With PW91, we obtain for rock-salt calcium oxide (external pressure of 0.5 GPa) a volume per atom of 14 Å³/atom. As measured, CaO (Fm-3m) at ambient pressure has a volume of 13.92 Å³/atom (298 K, diffraction).
Calculations on SnGeO2 [P4/nmm] with DFT (LDA) (remark: without LO-TO splitting) yield a highest Γ-point phonon frequency of 552 cm-1.
With SCAN, we obtain for Y2InGaO6 [P-6m2] a calculated direct band gap of 3.162 eV.
With DFT (LDA), we obtain for BaCuP [P6_3/mmc] (uniaxially strained by +0.5% along [0001]) a mean lateral strain ε_lat of -0.139 %.
Calculations on SnSi5Ge6 [Cm] with LAK (remark: doubtful: it includes the strain energy of another functional's geometry) yield an E_form of 0.1 eV/atom.
With DFT-PBE, we obtain for a two-dimensional crystal of chromium silicon telluride (isotropic in-plane strain of +1%) an average nearest-neighbor distance of 2.549 Å, a thickness d from the bottommost to the topmost atom of 3.417 Å, a minimum first-shell coordination distance d_min of Cr of 2.792 Å and a longest Cr bond length in the first coordination shell of 2.792 Å.
With DFT-PBEsol, we obtain for RuIrO4 [P-421m] an average DOS within approximately ±0.4 eV of the Fermi level of 0.487 states/eV per atom.
With MACE-MPA-0 (machine-learned potential), we obtain for Ni6CuAl [P4/mmm] (under +1.8% shear between [001] and [110]) a strain energy of 1.402 meV/atom and a τ of 2.224 GPa.